Compound; Symmetry; System; Theory; V/N [Å³/atom]; experiment
Nb2Ti3N5; I4/mmm; -; DFT-r2SCAN; 10.1; -
CuAu-ordered Ga2AsP; -; +3% biaxial strain in the (001) plane; GFN1-xTB (tight binding); 23.8; -
SiGe3; P3m1; +0.75% biaxial strain in the (0001) plane; DFT-PBE; 23.2; -
wurtzite zinc sulphide; P63mc; started as wurtzite; PET-OMAD-S (machine-learned potential); 19.2; volume 19.81 Å³/atom (diffraction)
Sc3In2N5; C2/m; +0.5% uniaxial strain along [001]; DFT-PBEsol; 11.8; -
Ru2AsS; Pmm2; -; DFT (LDA); 14.6; -
antifluorite Be2Si; -; +0.5% biaxial strain in the (001) plane; SevenNet-l3i5 (machine-learned potential); 12.3; -
MnSn2; I4/mcm; -; revTPSS; 18.8; volume 20.13 Å³/atom (diffraction)